First-principles data

1. D022 NbAl3 in I4/mmm: optB88-vdW//rev-vdW-DF2 formation energy -0.42 eV per atom
2. hP12-tungsten diboride: optB88-vdW//rev-vdW-DF2 (remark: not checked against measurements) formation energy -0.30 eV per atom
3. molybdenum(IV) bromide (MoBr4) in C2/m, #12: r2SCAN+rVV10//rev-vdW-DF2 (remark: not checked against measurements; open d shells are described poorly without a U) formation energy (from solid Mo and Br₂ gas) -0.88 eV per atom
4. aluminum trichloride (AlCl3) in C2/m, #12: optB88-vdW//rev-vdW-DF2 (remark: not checked against measurements) formation energy -1.80 eV per atom [lab value: formation enthalpy -704.3 kJ/mol (298.15 K, evaluated thermochemical table)]
5. orthorhombic molybdenum hemicarbide: r2SCAN+rVV10//rev-vdW-DF2 (remark: not checked against measurements) formation energy -0.15 eV per atom [lab value: formation enthalpy -52.3 kJ/mol (orthorhombic, 298 K)]
6. RuTi in Pm-3m: optB86b-vdW on r2SCAN geometries formation energy -0.76 eV per atom [lab value: formation enthalpy -154 kJ/mol, or -0.798 eV per atom (by calorimetry)]
7. Nb6Zn7 in R-3m: r2SCAN+rVV10//rev-vdW-DF2 (remark: not checked against measurements) formation energy -0.21 eV per atom
8. Rh3P2 in P-4m2, #115: optB88-vdW//rev-vdW-DF2 (remark: not checked against measurements; has imaginary modes) formation energy (from solid Rh and black phosphorus) -0.62 eV per atom
9. PdAl2 in Fm-3m: RPBE//rev-vdW-DF2 (remark: counts from a falsely ferromagnetic state of an element) formation energy -0.60 eV per atom
10. titanium monophosphide (TiP) in P63/mmc, #194: optB88-vdW//rev-vdW-DF2 (remark: not checked against measurements) formation energy (from solid Ti and black phosphorus) -1.24 eV per atom
11. Zr2Al3 in Fdd2, #43: optB88-vdW//rev-vdW-DF2 formation energy -0.53 eV per atom [lab value: formation enthalpy -270 kJ/mol (Knudsen effusion)]
12. palladium(II,IV) fluoride (PdF3) in R-3c, #167: rev-vdW-DF2 (remark: not checked against measurements; counts from a falsely ferromagnetic state of an element; open d shells are described poorly without a U) formation energy -1.31 eV per atom [lab value: PdF3 (R-3): formation enthalpy -482 kJ/mol, or -1.25 eV/atom]